DFT results

Formula  Space group  System  Theory  Remark  Result  expt.
BaSrMn2O6  P63/mmc  +3% biaxial strain in the (0001) plane  DFT-PBEsol  not the ground state  maximum local spin moment 2.655 μB; avg. in-plane stress (+ = tension) 7.464 GPa  -
barium ferroniobate  Amm2  spins alternating (001) planes  DFT-PBE  -  maximum local spin moment 3.577 μB; energy relative to the ferromagnetically initialized state -96.64 meV per Fe atom  -
Na$_2$Mn$_2$AsSb  P4mm  -  DFT-PBEsol  -  maximum local spin moment 3.441 μB  -
Mn2OSe  P-4m2  -1% biaxial strain in the (001) plane  DFT-PBEsol  -  maximum local spin moment 3.218 μB; strain energy per atom 1.001 meV per atom; avg. in-plane stress (+ = tension) -1.116 GPa  -
MnRh$_2$O$_4$  Fd$\bar{3}$m  +6.75% shear strain between [001] and [110]  DFT-PBEsol  -  maximum local spin moment 4.185 μB  -
ferrous aluminate  I4$_1$/amd  -  PBE+U  -  maximum local spin moment 3.710 μB  -
La$_2$Co$_2$O$_3$Se$_2$  I4/mmm  spins alternating (101) planes  DFT-PBEsol  -  maximum local spin moment 1.527 μB  La2Co2O3Se2 (I4/mmm): ordered moment 3.5 μB (for Co, at 10 K, by neutron diffraction, on a powder)
BaNiInF7  C2/c  -  DFT-r2SCAN  -  maximum local spin moment 1.760 μB  -
C14 Ta$_2$Ni$_3$Si  -  -  DFT-PBE  -  maximum local spin moment 0.000 μB  -
LiCuNiO2  Pnma, no. 62  -  DFT-r2SCAN  -  maximum local spin moment 1.040 μB  -
BaNi$_2$B$_2$O$_6$  I4/mcm  -  DFT-r2SCAN  -  maximum local spin moment 1.670 μB  -
MnBi$_2$Se$_4$  C2/m  -1.5% biaxial strain in the (001) plane, other dimensions held  DFT-r2SCAN  -  maximum local spin moment 4.334 μB  unstrained MnBi2Se4 (C2/m): ordered moment 3.45 μB (single crystal, for Mn, 4.2 K, single-crystal neutron diffraction)
Sr2SnRuO6  I4/m  -  DFT-HSE06  -  maximum local spin moment 1.558 μB  -
VNbS$_4$  -  2D slab, +2% uniaxial strain along a shortest lattice vector  HSEsol  -  maximum local spin moment 1.489 μB  -
Sr$_6$MnNb$_2$O$_{12}$  C2/m  -  PBE+U  -  maximum local spin moment 4.550 μB  -
GdAgPb  P63/mmc  -  DFT-PBEsol  -  maximum local spin moment 7.017 μB  -
Nb$_2$VCo$_6$Ni$_3$  P6$_3$mc  -  DFT-PBE  -  maximum local spin moment 1.490 μB  -
RbNiSO4  P21  -  PBE+U  -  maximum local spin moment 0.970 μB  -
CdCoF$_4$  Cmmm  spins alternating (001) planes  rSCAN  -  maximum local spin moment 2.757 μB  -
chromium(IV) oxide  Pnma  spins alternating (010) planes  DFT-PBEsol  -  maximum local spin moment 1.456 μB; energy difference ΔE relative to the ferromagnetically initialised solution 211.0 meV per Cr atom  -
Fe3Bi4O6F6  I-43m  -  PBE+U  -  maximum local spin moment 3.760 μB  -
Ba$_5$Co$_2$Cr$_3$O$_{14}$  P1  -  PBE+U  -  maximum local spin moment 2.650 μB  -
CsMnP$_3$O$_9$  P$\bar{6}$c2  -  DFT-r2SCAN  -  maximum local spin moment 4.610 μB  -
SrMgNi  Pnma  -  DFT-PBE  -  maximum local spin moment 0.000 μB  -